| Compound | Space group | Case | observed | Method | Remark | Result |
|---|---|---|---|---|---|---|
| Pt$_6$NiFe | I4/mmm, #139 | - | - | MACE-MPA-0 (machine-learned potential) | - | cell volume per atom 14.7 Å³ per atom |
| L12 Co$_3$V | - | - | Co3V (P6/mmm): volume 11.21 Å³/atom (diffraction) | DFT (LDA) | - | cell volume per atom 10.2 Å³ per atom |
| YI$_3$O$_9$ | P2$_1$/c, #14 | - | - | CHGNet 0.3.0 (machine-learned potential) | - | G$_{Hill}$ 12.50 GPa; Young's modulus (Voigt–Reuss–Hill average) 29.82 GPa; Voigt-Reuss-Hill Poisson ratio ν$_{VRH}$ 0.193; polycrystalline P-wave velocity 2.598 km s⁻¹; speed of sound (shear waves, polycrystal) 1.602 km s⁻¹; Debye characteristic temperature from elastic data 208.4 K |
| ZrICl | C2/m, #12 | - | - | SOGGA11-X | - | computed electronic band gap 2.61 eV |
| Nb$_3$VC$_2$N$_2$ | P3m1, #156 | - | - | SevenNet-l3i5 (machine-learned potential) | - | G$_{Hill}$ 130.2 GPa; Young's modulus (Voigt–Reuss–Hill average) 340.9 GPa; C$_{11}$ 440.4 GPa; C$_{12}$ 192.2 GPa; C$_{13}$ 183.2 GPa; C$_{33}$ 749.5 GPa |
| Ta$_2$Li$_2$SeS$_3$ | P3m1, #156 | - | - | DFT-PBEsol | - | lowest ω$_{opt}$(Γ) (< 0 if imaginary) 45.67 cm⁻¹; average high-frequency dielectric constant 11.79; orientationally averaged refractive index in the long-wavelength limit 3.434 |
| CaMoO4 | P4/nbm | - | CaMoO4 (I41/a): refractive index 1.97 | MS-PBEl | - | threshold energy for strong absorption (10 per micrometer) 3.991 eV; R at 589 nm 15.56 %; refractive index at a wavelength of 589 nm 2.303; extinction coefficient κ (λ = 589 nm) 0.000; refractive index at a wavelength of 193 nm 2.227; extinction coefficient κ (λ = 193 nm) 0.663 |
| CdAgCuSiSe$_2$Te$_2$ | Ama2, #40 | - | - | DFT-HSE06 | - | enthalpy of formation -0.37 eV atom⁻¹ |
| C4N5S3 | P-1 | - | a = 4.446, b = 8.407, c = 9.671 Å (single crystal, 293 K, single-crystal X-ray diffraction, on the paper's own axes) | r²SCAN+D3(BJ) | - | unit-cell edge length a 4.154 Å; cell parameter along the b axis 8.401 Å; unit-cell edge length c 9.914 Å; density 2.193 g/cm3; average nearest-neighbor distance 1.427 Å |
| GaIn$_3$P$_2$Sb$_2$ | Pm, #6 | - | - | SevenNet-l3i5 (machine-learned potential) | - | enthalpy of formation -0.12 eV atom⁻¹ |
| CuPt$_8$ | I4/mmm, #139 | fixed Rh$_8$Cu cell | - | DFT-r2SCAN | - | density of electronic states g(E) within roughly 0.2 eV on either side of the Fermi level 0.969 states/eV per atom; G$_{Hill}$ 122.8 GPa; Young's modulus (Voigt–Reuss–Hill average) 335.8 GPa; C$_{11}$ 611.0 GPa; C$_{12}$ 289.0 GPa; C$_{13}$ 368.2 GPa |
| AlB$_2$N$_3$ | Cm, #8 | at a pressure of 3 GPa | - | r²SCAN+rVV10 | - | effective mass of electrons 0.87 m0 |
| CO$_2$ | Cmce, #64 | at a pressure of 1 GPa | CO2 (solid, Pa-3) at ambient pressure: density 1.627 g/cm³ (143 K) | r²SCAN+rVV10 | - | unit-cell edge length a 5.138 Å; cell parameter along the b axis 4.642 Å; unit-cell edge length c 6.330 Å; density 1.936 g/cm3; average nearest-neighbor distance 1.160 Å; shortest bond length from C to its first coordination sphere 1.160 Å |
| Cu$_5$NiRh | Cm, #8 | - | - | DFT-PBEsol | - | density 9.835 g/cm3; average nearest-neighbor distance 2.490 Å; unit-cell edge length a 8.430 Å; cell parameter along the b axis 2.547 Å; unit-cell edge length c 7.568 Å; lattice angle β of the conventional cell 95.09 ° |
| In$_3$CdZn$_2$Sr$_3$Ba$_3$ | Imm2, #44 | - | - | PET-OMAD-S (machine-learned potential) | - | lowest ω$_{opt}$(Γ) (< 0 if imaginary) 25.10 cm⁻¹ |
| C$_5$FeO$_5$ | C2/c, #15 | at a pressure of 3 GPa | - | LDA+U | - | computed minimum vertical band gap 3.500 eV |
| Co$_5$Hf$_4$Y | P4/mmm, #123 | - | - | DFT (LDA) | - | density of electronic states g(E) within roughly 0.2 eV on either side of the Fermi level 0.937 states/eV per atom |
| HgZn$_5$Se$_3$Te$_3$ | P3m1, #156 | under +4.5% shear between [11$\bar{2}$0] and [1$\bar{1}$00] | - | DFT-r2SCAN | - | strain energy E$_s$ 3.670 meV per atom; shear component of the stress tensor 1.003 GPa |
| WCo7 | Fm-3m | - | - | PET-OMat-S (machine-learned potential) | - | bulk modulus B 187 GPa |
| Zr$_3$Ca$_4$O$_{10}$ | I4/mmm, #139 | at a pressure of 4 GPa | - | DFT-HSE06 | - | unit-cell edge length a 4.070 Å; unit-cell edge length c 28.09 Å; density 4.239 g/cm3; average nearest-neighbor distance 2.143 Å; shortest bond length from O to its first coordination sphere 2.028 Å; distance from oxygen to the furthest atom in its first coordination sphere 2.159 Å |
| Pd5Ni4 | Immm | - | - | SevenNet-0 (machine-learned potential) | - | bulk modulus B 189 GPa |
| BaRa2Al3Si3H3 | R3 | - | - | DFT-PBEsol | - | C$_{33}$ 67.52 GPa; C$_{44}$ 42.34 GPa; Voigt-Reuss-Hill Poisson ratio ν$_{VRH}$ 0.202; polycrystalline P-wave velocity 4.590 km s⁻¹; speed of sound (shear waves, polycrystal) 2.807 km s⁻¹; Debye characteristic temperature from elastic data 333.1 K |
| SnCdPb$_2$Te$_4$ | Cccm, #66 | -0.8% [100] uniaxial strain | - | DFT-r2SCAN | - | distance from tin to the furthest atom in its first coordination sphere 3.184 Å; mean transverse strain ε$_{trans}$ 0.242 % |
| ZrSe$_3$ | P2$_1$/m, #11 | (001) in-plane biaxial strain of +2% | unstrained ZrSe3 (P21/m): volume 23.89 Å³/atom (diffraction) | r²SCAN+D3(BJ) | - | cell volume per atom 24.6 Å³ per atom |
| InCdRbI$_4$Br$_2$ | C2, #5 | ε$_{biax}$ = +1.5% in the (001) plane, all other strains zero | - | PET-MAD-S 1.6 (machine-learned potential) | - | strain energy E$_s$ 2.192 meV per atom; mean in-plane stress σ$_∥$ (positive = tensile) 0.538 GPa |
| BAl3As2P2 | Pm | - | - | GFN1-xTB (tight binding) | without LO-TO splitting | top zone-centre optical mode 561 cm⁻¹ |
| Zr$_2$HfSe$_6$ | P$\bar{3}$1c, #163 | - | - | DFT (LDA) | - | direction-averaged hole mass m$_h$ (harmonic mean) 0.236 m0 |
| PtGa$_2$SrO$_6$ | R$\bar{3}$, #148 | - | - | DFT-HSE06 | - | R at 589 nm 10.50 %; refractive index at a wavelength of 589 nm 1.959; extinction coefficient κ (λ = 589 nm) 0.000; refractive index at a wavelength of 193 nm 2.612; extinction coefficient κ (λ = 193 nm) 1.198 |
| Al$_2$NiRu | P4/mmm, #123 | - | - | DFT (LDA) | doubtful: it includes the strain energy of another functional's geometry | enthalpy of formation -0.69 eV atom⁻¹ |
| HfZrSnTe₆ | R3̄ | - | - | r²SCAN+D3(BJ) | - | density of electronic states g(E) within roughly 0.4 eV on either side of the Fermi level 0.382 states/eV per atom |
| Mn$_5$C$_2$ | C2/c, #15 | - | volume 9.66 Å³/atom (298 K, diffraction) | DFT-PBEsol | - | cell volume per atom 8.7 Å³ per atom |
| SnHgCu$_2$S$_4$ | Ama2, #40 | - | - | SCAN+rVV10 | doubtful: it includes the strain energy of another functional's geometry | ΔE vs. I$\bar{4}$2m order 70.25 meV per atom |